{"compound": "Ca2 La1 Na1 Se4", "space_group": "P2/m", "method": "r²SCAN+rVV10", "volume [Å³ per atom]": 26.7}
{"compound": "C14H14IN3O2", "space_group": "P-1", "method": "r²SCAN+rVV10", "volume [Å³ per atom]": 10.3}
{"compound": "B6 Sc2 Ti1", "space_group": "P6/mmm", "method": "DFT-r2SCAN", "volume [Å³ per atom]": 9.5}
{"compound": "RbCaGaF6", "space_group": "Imma", "method": "DFT-r2SCAN", "volume [Å³ per atom]": 15.5}
{"compound": "C6H8Br2O2S", "space_group": "P-1", "method": "r²SCAN+rVV10", "volume [Å³ per atom]": 11.9, "experiment": "volume 12.26 Å³/atom (100 K, diffraction)"}
{"compound": "C7H7BrO", "space_group": "P2_1", "method": "r²SCAN+rVV10", "volume [Å³ per atom]": 10.5, "experiment": "volume 11.15 Å³/atom (295 K, diffraction)"}
{"compound": "K3CmO3", "space_group": "Imma", "method": "DFT-r2SCAN", "volume [Å³ per atom]": 20.8}
{"compound": "Pt1 Sc2 Zr1", "space_group": "Cmcm", "method": "DFT-r2SCAN", "volume [Å³ per atom]": 21.5}
{"compound": "Mn1 P1 Ru1", "space_group": "Pnma", "method": "DFT-r2SCAN", "volume [Å³ per atom]": 13.5}
{"compound": "As7 V12", "space_group": "P-6", "method": "DFT-r2SCAN", "volume [Å³ per atom]": 14.4}
{"compound": "Au1 Mn1 Zn3", "space_group": "Cmcm", "method": "DFT-r2SCAN", "volume [Å³ per atom]": 14.9}
{"compound": "As4 Hf2 Ni4 Zr1", "space_group": "Pm", "method": "DFT-r2SCAN", "volume [Å³ per atom]": 15.9}
{"compound": "Ac2 Na1 O6 W1", "space_group": "R-3", "method": "r²SCAN+U", "volume [Å³ per atom]": 14.1}
{"compound": "Ge3 Ir1 La3", "space_group": "C2/m", "method": "DFT-r2SCAN", "volume [Å³ per atom]": 24.8}
{"compound": "Mg1 Mo2 Rh3", "space_group": "P4/mmm", "method": "DFT-r2SCAN", "volume [Å³ per atom]": 14.6}
{"compound": "Al1 S1 Y2", "space_group": "Cmcm", "method": "DFT-r2SCAN", "volume [Å³ per atom]": 23.1}
{"compound": "Rb2Mg5As4", "space_group": "Cmcm", "method": "r²SCAN+rVV10", "volume [Å³ per atom]": 25.1}
{"compound": "H2 Pb1 Sr3", "space_group": "Cmcm", "method": "r²SCAN+rVV10", "volume [Å³ per atom]": 27.0}
{"compound": "O2 Sb1 V1", "space_group": "C2/m", "method": "r²SCAN+U", "volume [Å³ per atom]": 13.8}
{"compound": "ZrCl4", "space_group": "Pca21", "method": "r²SCAN+rVV10", "volume [Å³ per atom]": 27.1, "experiment": "ZrCl4 (P2/c): volume 27.82 Å³/atom (diffraction)"}
{"compound": "Br6 K2 Pa1", "space_group": "P2_1/c", "method": "r²SCAN+rVV10", "volume [Å³ per atom]": 34.9}
{"compound": "V2WAl", "space_group": "Ama2", "method": "DFT-r2SCAN", "volume [Å³ per atom]": 14.2}
{"compound": "Li2Ga3SbO8", "space_group": "R-3m", "method": "DFT-r2SCAN", "volume [Å³ per atom]": 10.5}
{"compound": "Bi1 Rh1 Se1", "space_group": "P2_13", "method": "DFT-r2SCAN", "volume [Å³ per atom]": 21.2}
{"compound": "Co2 In3 Ti3", "space_group": "P-62m", "method": "DFT-r2SCAN", "volume [Å³ per atom]": 16.6}
{"compound": "Ag1 Cu1 O4 P1", "space_group": "I-4", "method": "r²SCAN+U", "volume [Å³ per atom]": 12.9, "experiment": "Ag1 Cu1 O4 P1 (P21/c): volume 11.65 Å³/atom (293 K, diffraction)"}
{"compound": "Br3 Cl3 O1 Rb8", "space_group": "R-3m", "method": "r²SCAN+rVV10", "volume [Å³ per atom]": 38.9}
{"compound": "Ce1 Ir2 P2", "space_group": "P4/nmm", "method": "DFT-r2SCAN", "volume [Å³ per atom]": 16.5}
{"compound": "Bi1 Cd1 Te3 Tl1", "space_group": "P2_1/m", "method": "r²SCAN+rVV10", "volume [Å³ per atom]": 34.5}
{"compound": "LaNiZnN", "space_group": "P4/nmm", "method": "DFT-r2SCAN", "volume [Å³ per atom]": 16.1}
{"compound": "K3 S8 Sc3 U1", "space_group": "R-3m", "method": "r²SCAN+rVV10", "volume [Å³ per atom]": 24.8}
{"compound": "C4H5N9Zn", "space_group": "P2_1/c", "method": "r²SCAN+rVV10", "volume [Å³ per atom]": 10.8, "experiment": "volume 11.71 Å³/atom (296 K, diffraction)"}